DFT results

Formula & Symmetry & Case & lab value & Functional & Remark & Result \\
\hline
Na2TaNbO6 & P4/mmm & - & - & r2SCAN & doubtful & electron effective mass m* 0.43 m₀ \\
trigonal InGaAlN$_3$ & P3m1 & ε$_{biax}$ = +1.5% in the (0001) plane, all other strains zero & - & PBEsol & - & theoretical min. direct gap 0.732 eV \\
hexagonal TaWMoN$_3$ & P-6m2 & - & - & r2SCAN+SOC & - & average DOS within approximately ±0.4 eV of the Fermi level 0.429 states/eV per atom \\
BaMnZn2 & P4/mmm & no spin & - & PBE & - & lattice parameter a 3.251 angstrom; length of lattice vector c 7.539 angstrom; density 6.730 g/cc; mean nearest-neighbour distance 2.697 angstrom \\
tetragonal Sr$_2$TiRuO$_6$ & I4/m & - & - & AM05 & - & spin polarization P close to the Fermi level -28.52 %; max. atomic spin moment m$_s$ 1.066 μ_B \\
tetragonal ScGaAl$_2$As$_4$ & I4/mmm & - & - & SevenNet-0 (machine-learned potential) & - & cell volume per atom 19.6 Å³/atom \\
orthorhombic SrCaRu$_2$O$_6$ & Amm2 & - & - & TPSS & - & average DOS within approximately ±0.2 eV of the Fermi level 0.601 states/eV per atom \\
KCa4AsO3 & P-6m2 & -2% biaxial strain in the (10-10) plane & - & PBE & - & length of lattice vector c 4.530 angstrom; density 2.489 g/cc; mean nearest-neighbour distance 2.368 angstrom; shortest center-to-vertex distance in the As coordination polyhedron 3.000 angstrom; maximum distance from As to its first-shell neighbors 3.002 angstrom; strain perpendicular to the (10-10) plane 1.487 % \\
trigonal GaBNP & P3m1 & lattice fixed to that of InBNP & - & PBEsol & - & mean nearest-neighbour distance 1.846 angstrom; average distance from the Ga site to its 3 nearest neighbors 2.061 angstrom \\
trigonal PtZnSn$_2$ & P-3m1 & - & - & PET-OMAD-S (machine-learned potential) & - & cell volume per atom 20.8 Å³/atom \\
orthorhombic BaPbZr$_2$O$_6$ & Pmm2 & uniaxial [001] strain of +3% & - & rVV10 & - & cell volume per atom 15.4 Å³/atom \\
monoclinic Al$_4$PAs$_3$ & Cm & - & - & PBE0@PBE & - & theoretical min. direct gap 3.177 eV \\
rhombohedral MgHgS$_2$ & R3m & uniaxial [11-20] strain of -0.8% & - & PBE & - & theoretical min. direct gap 0.910 eV \\
orthorhombic Cu$_3$TaAs$_2$I$_2$ & Cmm2 & ε$_{biax}$ = +1.5% in the (010) plane, all other strains zero & - & PET-MAD-S 1.6 (machine-learned potential) & - & ΔE vs. the undeformed cell 2.756 meV per atom; average in-plane stress (tensile positive) 1.089 GPa \\
Bi₂RuScO₆ & P4/mmm, #123 & at a pressure of 8 GPa & - & vdW-DF-C09 & - & magnetic moment per atom 0.07 Bohr magnetons per atom \\
monoclinic Zr$_3$PtSi$_4$ & Pm & - & - & PBEsol & - & formation energy from the elements -0.78 eV/atom \\
cubic SiGe$_3$C$_4$ & P-43m & uniaxial [001] strain of +2% & - & SevenNet-0 (machine-learned potential) & - & ΔE vs. the undeformed cell 2.830 meV per atom; uniaxial tensile stress (negative in compression) 3.893 GPa \\
tetragonal LiMnAs & P4/nmm & - & ordered moment = 3.72 μB (tetragonal, antiferromagnetic, for Mn, 1.6 K, neutron powder diffraction) & PBEsol & - & max. atomic spin moment m$_s$ 3.343 μ_B \\
rhombohedral PbSi$_4$C$_5$ & R3m & -1.2% (0001) biaxial strain & - & PBE+D3 & doubtful: so small a gap may close between the k-points & theoretical band gap 0.08 eV \\
tetragonal ScInN$_2$ & P4/mmm & - & - & HSE06 & - & theoretical min. direct gap 2.064 eV \\
L12 AuCu3 & Pm-3m & -1.6% biaxial strain in the (001) plane & - & PBE & doubtful & ⟨v$_F$⟩ 8.243 10⁵ m/s \\
GeSi3 & P3m1 & on the lattice of SnSi3 & Si0.75Ge0.25 (diamond-type random alloy, Fd-3m): highest zone-centre phonon = 502 cm⁻¹ (film, 300 K, Raman scattering) & r2SCAN & without LO-TO splitting & highest Γ-point phonon frequency 438 cm⁻¹ \\
orthorhombic V$_2$S$_5$ & Cmmm & - & V2S5 (phase not stated): density = 3 g/cm³ (specific gravity) & PBE & - & density 2.832 g/cc; mean nearest-neighbour distance 2.269 angstrom; lattice parameter a 4.618 angstrom; b-axis length 14.75 angstrom; length of lattice vector c 4.513 angstrom; minimum pair distance r$_{min}$ around V sites 2.210 angstrom \\
Cu2InAl3 & Fmm2 & - & - & PBEsol & - & average DOS within approximately ±0.2 eV of the Fermi level 0.347 states/eV per atom \\